Computed values

Crystal & Symmetry & Case & Functional & Cell volume per atom [Å³/atom] & experiment \\
\hline
Sm3MnAu5 & R-3 & - & GGA-PBE & 22.4 & - \\
ordered Mg$_{0.5}$Zn$_{0.5}$Se & Cm & - & GGA-PBEsol & 24.3 & - \\
GeSc$_{2}$Se$_{2}$Te$_{2}$ & I$\bar{4}$m2 & - & MACE-MPA-0 (machine-learned potential) & 26.7 & - \\
NaLiCo$_{2}$O$_{3}$ & P2$_{1}$2$_{1}$2$_{1}$ & - & PBE+U & 11.8 & - \\
ordered Sn$_{0.375}$Ge$_{0.625}$ & Pm & +1% isotropic strain within the (001) plane & PET-OMAD-S (machine-learned potential) & 27.6 & - \\
CsTeSeO$_{6}$ & Imma & - & SevenNet-l3i5 (machine-learned potential) & 14.9 & - \\
4H-Ge & P63/mmc & -2% biaxial strain in the (0001) plane & PW91 & 23.3 & unstrained Ge (Fd-3m): volume 22.63 Å³/atom (298 K, diffraction) \\
Li$_{8}$GeO$_{6}$ & P6$_{3}$cm & +1.5% axial strain in the [1$\bar{1}$00] direction & r²SCAN & 9.3 & unstrained Li8GeO6 (P63cm): volume 9.37 Å³/atom (diffraction) \\
BaSn$_{2}$S$_{3}$ & Cmcm & - & GGA-PBE & 32.0 & BaSn2S3 (P21/m): volume 26.70 Å³/atom (diffraction) \\
Pb3C2Ge & C2221 & - & GGA-PBEsol & 22.9 & - \\
MoNi & P$\bar{6}$m2 & - & GGA-PBEsol & 13.0 & - \\
Cs2HgS & Fm-3m & - & r²SCAN & 37.8 & - \\
GaAlO$_{3}$ & R$\bar{3}$ & - & MACE-MPA-0+D3(BJ) (machine-learned potential) & 9.2 & - \\
MoSn$_{3}$Se$_{8}$ & P$\bar{3}$m1 & - & rVV10 & 25.6 & - \\
CrTa & Cmmm & - & r²SCAN & 14.9 & - \\
zincblende Si$_{0.5}$Ge$_{0.5}$ & - & -0.8% isotropic strain within the (110) plane & GGA-PBE & 21.7 & - \\